Calculated properties

Q: What does HSE06 give for Al2InGaN4 in Amm2?
A: The density ρ is 5.175 g/cm3, the mean nearest-neighbour distance is 1.927 Å, the lattice parameter a is 3.216 Å, the b lattice parameter is 6.450 Å, the c is 9.112 Å and the average Al-site bond length (4 nearest neighbors) is 1.910 Å.

Q: What does HSE06 give for BeHgMgS3 in Imm2?
A: The calculated band-gap energy is 2.57 eV.

Q: What does HSE06 give for YHfZr2 in P4/mmm?
A: The electronic density of states near the Fermi level (within about 0.2 eV) is 1.424 states/eV per atom, the Fermi-surface average of v_F is 3.214 10⁵ m/s, the Hill shear modulus is 28.55 GPa, the modulus of elasticity (Hill average) is 75.96 GPa, the elastic stiffness constant C11 is 94.95 GPa and the elastic stiffness constant C12 is 70.22 GPa.

Q: What does r2SCAN+D4 give for Zn2Si2PAs3 in C2 (+3% biaxial strain in the (001) plane)?
A: The lowest zone-center optical phonon frequency (negative if imaginary) is 88.67 cm^-1, the ⟨ε_∞⟩ is 10.88 and the mean long-wavelength refractive index is 3.299.

Q: What does BLYP give for ε-Ti2N in P42/mnm (ε_[110] = -0.75%, uniaxial)?
A: The electronic density of states near the Fermi level (within about 0.2 eV) is 0.503 states/eV per atom.

Task: estimate the PBEsol result for AuAgBa2O4 in C2/m.
Answer: shear sound speed (polycrystalline) 1.703 km s⁻¹ and θ_D from elastic constants 220.8 K

Q: What does r2SCAN+rVV10 give for FeInF6 in P-1 (remark: doubtful)?
A: The hole eff. mass (directional harmonic avg.) is 2.366 m0.

Task: estimate the PBEsol result for B1 AlN (ε_[111] = -1.6%, uniaxial).
Answer: strain energy per atom 4.526 meV atom⁻¹ and uniaxial normal stress (compression negative) -10.84 GPa

Q: What does HSEsol give for TiBaS3 in C2/m?
A: The calculated min. direct gap is 0.288 eV.
In the lab, TiBaS3 (quasi-1D hexagonal, P63cm) shows a band gap of 0.35 eV (polarised infrared transmission).

Task: estimate the vdW-DF-cx result for InAl5P3Bi3 in P3m1 (keeping the InAl5P3Sb3 lattice).
Answer: electronic density of states near the Fermi level (within about 0.4 eV) 0.159 states/eV per atom

Q: What does optB86b-vdW give for ScYRb2S4 in P-3m1?
A: The average electron effective mass is 0.73 m0.

Q: What does PBEsol give for Zn2BeMgTe4 in P3m1?
A: The average electron effective mass is 0.13 m0.

Task: estimate the LAK result for ScAuTe2 in R-3m.
Answer: average electron effective mass 0.27 m0

Q: What does PBEsol give for Os2B3 in P63/mmc?
A: The phonon contribution to the basal-plane electrical resistivity at room temperature is 9.983 μΩ·cm, the c-axis ρ_e-ph at room temperature is 26.46 μΩ·cm, the dimensionless electron–phonon coupling λ_el-ph is 0.337 and the electronic MFP λ_e (T = 300 K) is 13.54 nm.

Q: What does MS-B86bl give for ZnCd2BeTe4 in I-4?
A: The atomic volume is 30.2 A^3/atom.

Q: What does PBEsol give for Bi2Se3 in P21/m (-4.5% biaxial strain in the (100) plane, other dimensions held) (remark: doubtful)?
A: The ⟨ε_∞⟩ is 18.96 and the mean long-wavelength refractive index is 4.354.
In the lab, unstrained Bi2Se3 (phase not stated) shows an electronic permittivity of 29 (in the basal plane, 15 K, infrared reflectance).

Task: estimate the r2SCAN result for RuIrCaGe2 in I-4m2 (keeping the CaCoRuGe2 lattice).
Answer: electronic density of states near the Fermi level (within about 0.2 eV) 0.497 states/eV per atom

Q: What does HSE06 give for Ba2Zn2Al in Immm?
A: The θ_D from elastic constants is 191.6 K.

Q: What does HSE06 give for ZnO?
A: The calculated band-gap energy is 2.51 eV.
Experimentally, it has a band gap of 3.37 eV (wurtzite, bulk).

Task: estimate the RPA@r2SCAN result for SnGaNi in F-43m.
Answer: formation enthalpy -0.28 eV per atom

Task: estimate the PBEsol result for Ba2SrCaAg in P4/mmm.
Answer: (ρλ)_ab 36.87 10⁻¹⁶ Ω m², bulk resistivity × MFP, c direction 36.49 10⁻¹⁶ Ω m², ν_H 0.284, polycrystalline P-wave velocity 2.815 km s⁻¹, shear sound speed (polycrystalline) 1.545 km s⁻¹ and θ_D from elastic constants 140.6 K

Task: estimate the PET-OMat-S (machine-learned potential) result for Hg7S4Se3 in R3m.
Answer: elastic stiffness constant C44 13.52 GPa, ν_H 0.344, polycrystalline P-wave velocity 2.975 km s⁻¹, shear sound speed (polycrystalline) 1.451 km s⁻¹ and θ_D from elastic constants 158.6 K

Task: estimate the r2SCAN result for Na2Cs4PAs in P-6m2.
Answer: calculated min. direct gap 0.766 eV

Task: estimate the r2SCAN result for CdMg3 in Pm-3m.
Answer: formation enthalpy -0.05 eV per atom
In experiments on CdMg3 (P63/mmc), the formation enthalpy is -22.6 kJ/mol (298 K).